crystal  space group  system  theory  calculated Eg^dir [eV]  measured
Ge₂N₂O  Cmc2₁, #36  +0.5% biaxial strain in the (001) plane  PBE0@PBE  5.064  -
cubic SrTiO3  Pm-3m  -  LDA (VWN)  2.134  smallest direct gap = 3.85 eV (spectroscopic ellipsometry at room temperature)
ilmenite-type NbNaO₃  R3̄, #148  -2% uniaxial strain along [11-20]  vdW-DF-C09  3.926  unstrained NbNaO3 (Pbcm): smallest direct gap = 4.45 eV (295 K, spectroscopic ellipsometry)
AlGa₂BN₄  Cm, #8  at 4.5 GPa  r2SCAN  2.214  -
SnF₂  P4₁2₁2, #92  started as P41212  PBE  3.853  -
ordered Ga₀.₇₅Al₀.₂₅N  Cm, #8  -  PBEsol  2.376  Ga0.75Al0.25N (alloy, P63mc): band gap = 3.95 eV (film, 106 nm, 300 K, spectroscopic ellipsometry)
24R-SiC  -  -1.2% biaxial strain in the (0001) plane  GFN1-xTB (tight binding)  2.830  unstrained SiC (cubic, F-43m): smallest direct gap = 6.0 eV (300 K)
TaKO₃  R3̄, #148  -  PW91  4.572  TaKO3 (Pm-3m): smallest direct gap = 4.35 eV (single crystal, spectroscopic ellipsometry)
ordered GeS₀.₅Te₀.₅  Cm, #8  -2% biaxial strain in the (100) plane  PBE  0.428  -
ordered Zr₀.₅Ti₀.₅O₂  Pmmm, #47  -1% uniaxial strain along [001]  r2SCAN  2.297  unstrained Zr0.5Ti0.5O2 (alloy, Pbcn): band gap = 3.65 eV (diffuse reflectance at room temperature)
TiZr₂HfO₈  C2/m, #12  -  LAK  2.971  -
Pt₃Ni₃Zr₄Hf₂Ge₆  P4̄m2, #115  +0.75% shear strain between [100] and [001]  PBEsol  0.447  -
wurtzite CdS  -  on the lattice of HgS  HSEsol  1.979  unstrained CdS (P63mc): band gap = 2.4 eV (bulk)
LiInO2  I41/amd  -1.2% biaxial strain in the (001) plane  HSE06@PBE  3.741  -
Na₂FBr  Pmmn, #59  -2.4% biaxial strain in the (100) plane  PBE  3.522  -
KLiO8Br2  R-3m  at 5 GPa  PBEsol  2.760  -